When ordered Sn0.75Ge0.25O2 (space group Immm, No. 71) (-1.6% (001) biaxial strain) is calculated with LDA, the calculated smallest direct gap is 1.169 eV.

We ran GW (G₀W₀@HSE06) on orthorhombic CdTiO3 (space group Pnma, No. 62) and found that its calculated smallest direct gap is 3.828 eV. In experiments on CdTiO3 (Pnma), the band gap is 2.8 eV (powder, diffuse reflectance).

We ran revM11 on SrZrO3 (space group Cmcm, No. 63) (at 2.5 GPa) and found that its calculated smallest direct gap is 10.91 eV.

When C6H2Br4 (space group P21/c) is calculated with M05-2X, the calculated smallest direct gap is 7.100 eV.

When ZnHfO3 (space group R-3c) is calculated with HSE, the calculated smallest direct gap is 5.301 eV and the hole mass (harmonic mean over directions) is 1.315 m_e.

We ran GW (G₀W₀@r2SCAN) on Zn3HgS2Se2 (space group R3m, No. 160) and found that its calculated smallest direct gap is 1.724 eV.

We ran HSE06+D3 on C6H8N2O2 (space group P2_1/c, No. 14) (at 1.5 GPa) and found that its calculated smallest direct gap is 3.268 eV.

When CsZnCoH6 (space group P312, No. 149) (at 3 GPa) is calculated with HSE, the calculated smallest direct gap is 3.803 eV and the hole mass (harmonic mean over directions) is 0.709 m_e.

We ran r²SCAN on thortveitite-type Zn2V2O7 (-4.5% (001) biaxial strain) and found that its calculated smallest direct gap is 2.248 eV.

When BiCuHf2N4 (space group Cmcm, No. 63) is calculated with GAM, the calculated smallest direct gap is 0.751 eV.

We ran HSE on Hg2MgSTe2 (space group I-4m2) (-1% biaxial strain in the (110) plane) and found that its calculated smallest direct gap is 0.976 eV, its energy relative to the unstrained cell is 0.866 meV/atom and its mean in-plane stress, positive in tension is -0.431 GPa.

When Mn2GeSe4 (space group I-42m) (-2.4% uniaxial strain along [001]) is calculated with LDA, the calculated smallest direct gap is 1.016 eV.

When Zr2TiS4Se2 (space group P3m1, No. 156) (+3% strain along [11-20], no Poisson relaxation) is calculated with TASK, the calculated smallest direct gap is 0.393 eV.

We ran HSE06+D3(BJ) on GaAlNP (space group Pmn21) and found that its calculated smallest direct gap is 0.600 eV and its median energy of the optical transitions is 6.218 eV.

We ran MS-B86bl on C8H10N2O6 (space group P1) (at 4.5 GPa) and found that its calculated smallest direct gap is 2.483 eV.

We ran DD-RSH-CAM on C2N2S2Se (space group Pnma, No. 62) (at 1.5 GPa) and found that its calculated smallest direct gap is 4.309 eV.

We ran HSEsol on Cs2LiCoI6 (space group P-3m1, No. 164) and found that its calculated smallest direct gap is 1.984 eV.

When GaScB2N4 (space group I-4m2) is calculated with TPSS, the calculated smallest direct gap is 0.665 eV.

When chalcopyrite CuGaSe2 (+0.8% (110) biaxial strain) is calculated with SCAN, the calculated smallest direct gap is 0.393 eV. Measurements on unstrained CuGaSe2 (chalcopyrite, I-42d) find a band gap of 1.63 eV (298 K).

When rhombohedral CuScO2 is calculated with CAM-B3LYP, the calculated smallest direct gap is 6.986 eV. Measurements on it find an optical gap of 3.88 eV (3-layer polytype, powder, UV-vis absorption spectra).

We ran HSE06+D3(BJ) on ordered HfS1.5Se0.5 (space group R3m, No. 160) and found that its calculated smallest direct gap is 1.704 eV.

When KNaSr2Cl6 (space group R3, No. 146) (+2.25% strain along [11-20], no Poisson relaxation) is calculated with HSEsol, the calculated smallest direct gap is 6.436 eV.

When RbBaHgBi (space group F-43m, No. 216) is calculated with HSE, the calculated smallest direct gap is 1.389 eV and the hole mass (harmonic mean over directions) is 0.395 m_e.

We ran rev-vdW-DF2 on Pd2TeSeO6 (space group Cm, No. 8) (+2% strain along [010], no Poisson relaxation) and found that its calculated smallest direct gap is 0.894 eV.

We ran PBE0-1/3 on GeSb4Se7 (space group P-3m1, No. 164) (remark: doubtful) and found that its calculated smallest direct gap is 1.223 eV.

We ran r²SCAN on BaCaV2O7 (space group C2) and found that its calculated smallest direct gap is 3.838 eV.

We ran GW (G₀W₀@r2SCAN) on SO2 (space group Aea2) and found that its calculated smallest direct gap is 7.642 eV.

When PPbF7 (space group P-1, No. 2) is calculated with evGW0@PBEsol, the calculated smallest direct gap is 9.019 eV.

We ran HISS on C2H6S2 (space group P212121) (+3% shear strain between [100] and [010]) and found that its calculated smallest direct gap is 6.080 eV and its hole mass (harmonic mean over directions) is 3.288 m_e.

We ran r²SCAN on ordered Ge0.375Sn0.375Si0.25 (space group Cm, No. 8) (+1.5% biaxial strain in (001), no Poisson relaxation) and found that its calculated smallest direct gap is 0.207 eV.

We ran HSE on ScNbO4 (space group I41/amd) and found that its calculated smallest direct gap is 5.107 eV and its hole mass (harmonic mean over directions) is 1.358 m_e. Experiment gives ScNbO4 (P2/c) an optical gap of 4.8 eV (from a fit with excitons, not a Tauc plot, at room temperature, by diffuse reflectance, on a powder).

We ran HSE on Sr2TeSe2 (space group I4/mmm, No. 139) (at 2 GPa) and found that its calculated smallest direct gap is 2.322 eV and its hole mass (harmonic mean over directions) is 0.523 m_e.